According to DFT-r2SCAN, AsNaO5Te (P-1, #2) has a V/N of 14.4 Å3/atom.
According to DFT-r2SCAN, the Y-Pt-Ga-Sn compound Y3PtGa3Sn2 (P-62m, #189) has a V/N of 22.2 Å3/atom.
According to DFT-r2SCAN, the Ti-Co compound Ti4Co9 (R-3m, #166) has a V/N of 12.4 Å3/atom.
According to r2SCAN+rVV10, Br2Cl2CuK2 (Cmmm, #65) has a V/N of 30.0 Å3/atom.
According to DFT-r2SCAN, Mo2Pd4Pt3 (P-1) has a V/N of 15.0 Å3/atom.
At the r2SCAN+rVV10 level, PdUSe4 (palladium uranium selenide) (P2/m, #10) shows a V/N of 24.5 Å3/atom.
Experiment gives C2H6AlBr3Te (Pbcm) a volume of 18.13 Å³/atom (100 K, diffraction). At the r2SCAN+rVV10 level, C2H6AlBr3Te (Pbcm, #57) shows a V/N of 17.6 Å3/atom.
At the DFT-r2SCAN level, At4O12Si (P-1, #2) shows a V/N of 14.1 Å3/atom.
According to DFT-r2SCAN, magnesium gallate (Cm, #8) has a V/N of 10.2 Å3/atom.
According to DFT-r2SCAN, the Zr-Ti-Cu compound Zr3Ti2Cu3 (Immm, #71) has a V/N of 17.3 Å3/atom.
At the DFT-r2SCAN level, Ti5Fe4Sb4 (titanium iron antimonide) (R3m, #160) shows a V/N of 16.9 Å3/atom.
According to r2SCAN+rVV10, K2CaMgP2 (Ibam) has a V/N of 27.7 Å3/atom.
At the DFT-r2SCAN level, Sc6MgNi2 (Immm) shows a V/N of 20.7 Å3/atom.
Measurements on K2SeO4 (Pnma) find a volume of 17.19 Å³/atom (diffraction). According to DFT-r2SCAN, potassium selenate (Fddd, #70) has a V/N of 18.3 Å3/atom.
According to DFT-r2SCAN, TiFe14Ge (Cmmm) has a V/N of 12.0 Å3/atom.
According to DFT-r2SCAN, CsBiZnF6 (cesium bismuth zinc fluoride) (P-31c, #163) has a V/N of 20.9 Å3/atom.
At the DFT-r2SCAN level, CaPdZnSi2 (calcium palladium zinc silicide) (I-4m2, #119) shows a V/N of 17.3 Å3/atom.
According to DFT-r2SCAN, CaGaF5 (calcium gallium fluoride) (P212121, #19) has a V/N of 12.7 Å3/atom.
At the DFT-r2SCAN level, Sc2CoNiGa4 (Amm2) shows a V/N of 15.3 Å3/atom.
At the r2SCAN+rVV10 level, the Ac-Mg-Bi compound AcMg3Bi3 (R-3, #148) shows a V/N of 33.6 Å3/atom.
In the lab, La10O3Si8 (P6/mmm) shows a volume of 23.25 Å³/atom (298 K, diffraction). According to DFT-r2SCAN, La10O3Si8 (P6/mmm, #191) has a V/N of 23.3 Å3/atom.
At the r2SCAN+rVV10 level, Ba2CdCl6 (barium cadmium chloride) (P21/c, #14) shows a V/N of 28.2 Å3/atom.
According to DFT-r2SCAN, the Zn-Al compound ZnAl2 (P-3m1, #164) has a V/N of 15.5 Å3/atom.
According to DFT-r2SCAN, Y2Ga12Al (P4/nbm) has a V/N of 19.0 Å3/atom.
According to DFT-r2SCAN, Sr2MgZn3 (Fmmm) has a V/N of 27.1 Å3/atom.
According to DFT-r2SCAN, LaFe6Si6 (lanthanum iron silicide) (P6/mmm, #191) has a V/N of 13.6 Å3/atom.
According to DFT-r2SCAN, Y2CoZnC (yttrium cobalt zinc carbide) (P4/mmm, #123) has a V/N of 18.1 Å3/atom.
According to r2SCAN+U, CoRhF6 (cobalt rhodium fluoride) (C2, #5) has a V/N of 11.8 Å3/atom.
As measured, Cs3AlAs2 (P21/c) has a volume of 40.42 Å³/atom (diffraction). According to r2SCAN+rVV10, Cs3AlAs2 (cesium aluminum arsenide) (P21/c, #14) has a V/N of 39.6 Å3/atom.
At the DFT-r2SCAN level, BaRhPdGe2 (barium rhodium palladium germanide) (I-4m2, #119) shows a V/N of 22.0 Å3/atom.
At the DFT-r2SCAN level, Pd3PtZn6 (P21/m) shows a V/N of 14.1 Å3/atom.
According to DFT-r2SCAN, the Mg-Rh compound MgRh2 (P63/mmc, #194) has a V/N of 15.7 Å3/atom.